DFT results

BaPd₃As (P4/nmm) was studied in DFT-r2SCAN, where its atomic volume equals 20.8 Å^3/atom.
CsMnS₂ (C2/c) was studied in r²SCAN+rVV10, where its atomic volume equals 30.1 Å^3/atom.
Within DFT-r2SCAN, ScMgSn₂ (P4/mmm) is found to have an atomic volume of 22.7 Å^3/atom.
Within r²SCAN+rVV10, RbY₂InSe₄ (P6̄m2) is found to have an atomic volume of 29.1 Å^3/atom.
Within DFT-r2SCAN, Lu₆Mn₂₃ (Fm3̄m) is found to have an atomic volume of 17.0 Å^3/atom.
La₂ScInO₆ (P2₁/c) was studied in DFT-r2SCAN, where its atomic volume equals 13.7 Å^3/atom.
Within DFT-r2SCAN, Ce₅ThS₆ (C2/m) is found to have an atomic volume of 24.1 Å^3/atom.
Within DFT-r2SCAN, Ba₂Ru₂P₂N (C2/m) is found to have an atomic volume of 20.5 Å^3/atom.
Within DFT-r2SCAN, Ag2MgTeS4 (Imma) is found to have an atomic volume of 19.8 Å^3/atom.
Within r²SCAN+rVV10, Y₄RhTeSe₂ (P2/m) is found to have an atomic volume of 25.3 Å^3/atom.
CsCdRhBr₆ (P312) was studied in r²SCAN+rVV10, where its atomic volume equals 35.8 Å^3/atom.
CoRh2Ir9 (P4/mmm) was studied in DFT-r2SCAN, where its atomic volume equals 13.9 Å^3/atom.
Cu₂IrIn (P4/mmm) was studied in DFT-r2SCAN, where its atomic volume equals 14.3 Å^3/atom.
CaLaAsTe (R3m) was studied in r²SCAN+rVV10, where its atomic volume equals 30.8 Å^3/atom.
Within r²SCAN+rVV10, C₁₅H₁₂N₄O₄S (P1̄) is found to have an atomic volume of 10.0 Å^3/atom.
BaScTe2F (P4/mmm) was studied in r²SCAN+rVV10, where its atomic volume equals 28.0 Å^3/atom.
Within DFT-r2SCAN, K₅CmMo₄O₁₆ (P2/m) is found to have an atomic volume of 16.8 Å^3/atom.
MgAl₆O₁₀ (Cm) was studied in DFT-r2SCAN, where its atomic volume equals 9.4 Å^3/atom.
Pd5Au6In (Cmmm) was studied in DFT-r2SCAN, where its atomic volume equals 16.6 Å^3/atom.
Within DFT-r2SCAN, Sc2TiAl9 (P4/mmm) is found to have an atomic volume of 16.5 Å^3/atom.
Within DFT-r2SCAN, LaScPd₂Si₂ (P3̄m1) is found to have an atomic volume of 19.3 Å^3/atom.
Rh₃Te₂ (P2₁/m) was studied in DFT-r2SCAN, where its atomic volume equals 20.1 Å^3/atom. Experiment gives Rh3Te2 (Cmcm) a volume of 17.70 Å³/atom (diffraction).
Hf₅TaFe₄ (P4/mmm) was studied in DFT-r2SCAN, where its atomic volume equals 16.4 Å^3/atom.
TiV₂Mn (Immm) was studied in DFT-r2SCAN, where its atomic volume equals 13.2 Å^3/atom.
Cs₂PO₄ (P2₁/m) was studied in r²SCAN+rVV10, where its atomic volume equals 22.0 Å^3/atom.
lanthanum chromate(V) (I4₁/amd) was studied in r²SCAN+U, where its atomic volume equals 15.0 Å^3/atom.
Ca₂RhCuGa (Imm2) was studied in DFT-r2SCAN, where its atomic volume equals 20.5 Å^3/atom.
Within DFT-r2SCAN, Y3Zn2Ga7 (Cmmm) is found to have an atomic volume of 19.1 Å^3/atom.
Within DFT-r2SCAN, ScMgIr₄ (F4̄3m) is found to have an atomic volume of 16.4 Å^3/atom.
Within r²SCAN+rVV10, ErCo(CN)₆·4H₂O (Cmcm) is found to have an atomic volume of 11.5 Å^3/atom. Experimentally, ErCo(CN)6·4H2O (Cmcm) has a volume of 11.86 Å³/atom (100 K, diffraction).
Within r²SCAN+rVV10, RbAg2OsBr8 (P-1) is found to have an atomic volume of 29.1 Å^3/atom.
Within r²SCAN+rVV10, RaSr₂S₃ (P3̄m1) is found to have an atomic volume of 29.9 Å^3/atom.